Formula & Space group & Method & Remark & Result & measured \\
\hline
AgHg2BS4 & I-42m & an optimally tuned hybrid (PBE-based, with a spin-orbit correction) & - & calculated excess of the least direct gap over the band gap, by the optimally tuned hybrid 0.39 eV & - \\
orthorhombic Sc2Fe2RuAl(111) & Cmcm & r²SCAN & - & surface energy 1.99 J/m2 & - \\
trigonal SrBe2P2 & P-3m1 & HSE06 & - & calculated least direct gap 1.78 eV; calculated band gap with spin-orbit coupling 1.21 eV & - \\
ZB GaAs(331) & - & r²SCAN & may be polar & surface energy 0.98 J/m2 & GaAs (F-43m): surface energy = 0.76 J/m² ((110) face, fracture surface energy) \\
tetragonal MgPtZn2 & I4/mmm & r²SCAN & - & bulk modulus 125 GPa & - \\
tetragonal Zr2N & I4_1/amd & PBEsol & - & formation energy -1.38 eV/atom & - \\
tetragonal ThUO4 & P4/mmm & HSE06 & - & calculated least direct gap 2.79 eV & - \\
orthorhombic CsLa2Ir2Si8 & Cmmm & r²SCAN & - & volume 21.6 Å³/atom & - \\
hexagonal Sc2Co3Si & P6_3/mmc & r²SCAN & - & volume 13.8 Å³/atom & volume = 13.96 Å³/atom (diffraction) \\
trigonal In3W4Se11 & P3 & the study of doping limits (r²SCAN+rVV10, against HSE06's band edges) & - & n-type doping limit below the conduction-band bottom 0.30 eV & - \\
tetragonal Li2CdGeS4 & I-4 & r²SCAN & - & volume 21.5 Å³/atom & Li2CdGeS4 (Pmn21): volume = 21.10 Å³/atom (296 K, diffraction) \\
hexagonal In2Ta3S6 & P-62m & r²SCAN & - & density 6.86 g/cm³; energy above competing phases 10 meV/atom; cohesive energy 5.28 eV/atom; states at Fermi level 0.24 per eV per atom & - \\
SiSF2 & Amm2 & r²SCAN+rVV10 & - & volume 17.5 Å³/atom & - \\
Li2SrO2 & P-3m1 & G0W0@r²SCAN & - & calculated band gap by G0W0 6.94 eV & - \\
trigonal Tl2Sc3Ta8C4S14 & P-3 & r²SCAN & - & density 6.00 g/cm³; energy above competing phases 79 meV/atom; cohesive energy 6.12 eV/atom; states at Fermi level 0.36 per eV per atom & - \\
rhombohedral Sc2MnAl3(20-25) & R-3m & r²SCAN & - & surface energy 1.67 J/m2 & - \\